Simulation summary

K6AuCuO2 (space group P-6m2)
functional: PBEsol
density ρ: 2.897 g/cc
average nearest-neighbor distance: 2.745 Å
cell parameter a: 7.227 Å
unit-cell edge length c: 6.679 Å
⟨d⟩ from the K site to its 2 NNs: 2.527 Å

Cu2O (space group Pn-3m), +3% shear strain between [001] and [110]
functional: PBE+D3(BJ)
remark: doubtful
harmonic mean of the directional hole effective masses: 0.478 m_0
measured: unstrained Cu2O (cuprite, Pn-3m): hole mass = 0.58 m_e

Sc2InN3 (space group C2/m), C2/m order with 44% unlike pairs
functional: PBE
cell volume per atom: 11.9 Å3/atom

Cu1 Se1 Te1 V1 (space group Pmm2, no. 25)
functional: rev-vdW-DF2
density ρ: 6.003 g/cc
average nearest-neighbor distance: 2.468 Å
cell parameter a: 3.804 Å
b-axis lattice constant: 3.924 Å
unit-cell edge length c: 5.949 Å
⟨d⟩ from the V site to its 8 NNs: 2.631 Å

willemite-II Si3N4 (space group I-43d, no. 220), at 1.5 GPa
functional: PET-OMAD-S (machine-learned potential)
cell volume per atom: 9.6 Å3/atom
measured: Si3N4 (P63/m) at ambient pressure: volume = 10.39 Å³/atom (200 K, diffraction)

Hg3AsBi (space group Cmme)
functional: PBE
DOS near EF (about ±0.2 eV): 0.341 states/eV per atom

Hf2 La1 Na1 O6 (space group I-42m, no. 121)
functional: r²SCAN
harmonic mean of the directional hole effective masses: 1.197 m_0

IrFeCoSi (space group F-43m)
functional: MACE-MPA-0 (machine-learned potential)
min. optical phonon freq. at Γ (imag. as negative): 171.5 cm^-1

Hg1 Mg1 S2 (space group R3m, no. 160)
functional: rev-vdW-DF2
density ρ: 5.444 g/cc
average nearest-neighbor distance: 2.512 Å
cell parameter a: 3.816 Å
unit-cell edge length c: 20.97 Å
⟨d⟩ from the Mg site to its 3 NNs: 2.510 Å

Al1 Mo1 Rh1 (space group Pmmm, no. 47)
functional: r²SCAN
DOS near EF (about ±0.2 eV): 1.010 states/eV per atom
average vF: 4.034 10⁵ m/s

Fe1 Hf1 Li1 O4 (space group I-4m2, no. 119)
functional: PBEsol+U
theoretical bandgap energy: 2.76 eV

Al3 Bi1 P1 Sb1 (space group P3m1, no. 156)
functional: PBEsol
compression modulus: 56 GPa

Pt1 Se4 Ta1 (space group P2/m, no. 10)
functional: LDA
DOS near EF (about ±0.2 eV): 0.517 states/eV per atom

Nb1 O6 P1 Pb2 (space group Pmm2, no. 25), on the lattice of Pb2AsNbO6
functional: PBEsol
average nearest-neighbor distance: 1.946 Å
avg. 1NN shell distance (P site): 1.543 Å

Pb2ZrTiO6 (space group I4/m)
functional: PBEsol
remark: without LO-TO splitting
highest phonon wavenumber at q = 0 (without LO–TO splitting): 787 cm^-1

Au1 Ni1 (space group P4/mmm, no. 123), spins alternating (100) planes
functional: r²SCAN+rVV10
maximum site-projected spin moment: 0.007 Bohr magnetons

B2 CoAl (space group Pm-3m, no. 221), -2% biaxial strain in the (001) plane
functional: PET-OMat-S (machine-learned potential)
remark: without LO-TO splitting
highest phonon wavenumber at q = 0 (without LO–TO splitting): 338 cm^-1

Cu3 Mn1 (space group Pmmm, no. 47), +1.5% biaxial strain in the (001) plane
functional: PBEsol
theoretical bandgap energy: 0.00 eV

Ba2 Bi1 Nb1 O6 (space group P4/mmm, no. 123), at 2.5 GPa
functional: r²SCAN
cell parameter a: 4.267 Å
unit-cell edge length c: 8.522 Å
density ρ: 7.197 g/cc
average nearest-neighbor distance: 2.242 Å
smallest first-neighbour distance of niobium: 1.915 Å
distance from Nb to its farthest first-shell neighbor: 2.134 Å

Hf1 O4 Si1 (space group P-3m1, no. 164)
functional: PBE
ΔEf: -2.86 eV atom⁻¹
measured: Hf1 O4 Si1 (I41/amd): formation enthalpy = -2050 kJ/mol (powder, 298 K, drop solution calorimetry)

Hg3 S2 Se1 (space group P-3m1, no. 164), on the lattice of Pb3S2Se
functional: PBE
remark: without LO-TO splitting
highest phonon wavenumber at q = 0 (without LO–TO splitting): 98 cm^-1

In1 N2 Y1 (space group P4/mmm, no. 123), +2% uniaxial strain along [110]
functional: PBE
energy difference ΔE with respect to the unstrained lattice: 3.347 meV/atom
uniaxial stress (tension positive): 3.962 GPa

Ag2 As1 Bi1 O6 (space group R3, no. 146)
functional: LDA
density ρ: 7.784 g/cc
average nearest-neighbor distance: 1.971 Å
cell parameter a: 5.391 Å
unit-cell edge length c: 15.14 Å
⟨d⟩ from the As site to its 6 NNs: 1.873 Å

Mn1 Si1 Ta1 (space group P-62m, no. 189)
functional: PBE
DOS near EF (about ±0.2 eV): 0.569 states/eV per atom
spin polarisation near the Fermi level: 41.68 %
maximum site-projected spin moment: 0.645 Bohr magnetons